When trigonal Cr2 K3 O8 Rb1 (space group P-3m1) is calculated with PET-OMat-S+D3(BJ) (machine-learned potential), the mean atomic volume is 18.8 A^3/atom.
When trigonal Al2 As6 Ga3 In1 (space group P3m1) is calculated with SevenNet-0 (machine-learned potential), the mean atomic volume is 24.6 A^3/atom.
When hexagonal Fe1 Te2 Zr6 (space group P-62m) (biaxial ε_∥ = -1.5%, (0001) plane) is calculated with DFT-PBE, the mean atomic volume is 20.9 A^3/atom.
We ran PET-MAD-S 1.6 (machine-learned potential) on TiSi5N8 (space group I-4) and found that its mean atomic volume is 10.1 A^3/atom.
We ran DFT-PBEsol on TaW2 (space group Fmmm) (+2% uniaxial strain along [100], other dimensions held) and found that its computed band-gap energy is 0.00 eV.
We ran DFT-PBE on monoclinic Al1 N8 Sc1 Y6 (space group P2/m) and found that its computed E_g^dir is 0.214 eV.
When tetragonal Br1 Ca1 H1 (space group P4/nmm) (ε_biax = +2% in the (001) plane, all other strains zero) is calculated with r²SCAN+D3(BJ), the strain energy E_s is 4.978 meV/atom and the mean biaxial stress (tension positive) is 1.976 GPa.
We ran DFT-PBE on CoPtNi2Si4 (space group Pm) (-1% biaxial strain in the (010) plane) and found that its unit-cell parameter a is 5.201 Å, its unit-cell parameter b is 3.426 Å, its lattice constant c is 11.52 Å, its theoretical density is 7.828 g/cm³, its mean nearest-neighbour (NN) spacing is 2.301 Å and its shortest Co–neighbor distance in the first coordination shell is 2.275 Å.
We ran DFT-PBE on L12 Pt3In and found that its mean atomic volume is 16.6 A^3/atom. Experimentally, it has a volume of 15.86 Å³/atom (diffraction).
When Sn2SSe (space group P4/mmm) (on the lattice of Pb2SSe) is calculated with PET-OMAD-S (machine-learned potential), the Voigt–Reuss–Hill shear modulus is 21.53 GPa, the modulus of elasticity (Hill average) is 53.15 GPa, the c11 is 61.02 GPa, the c12 is 34.34 GPa, the c13 is 4.72 GPa and the c33 is 90.59 GPa.
When tetragonal Ge1 Ni1 Pt1 Si1 (space group P4mm) (biaxial ε_∥ = +4.5%, (010) plane) is calculated with DFT-PBE, the mean atomic volume is 14.5 A^3/atom.
When rhombohedral As2 Ga1 In3 N2 (space group R3m) is calculated with DFT-PBE, the mean atomic volume is 21.0 A^3/atom.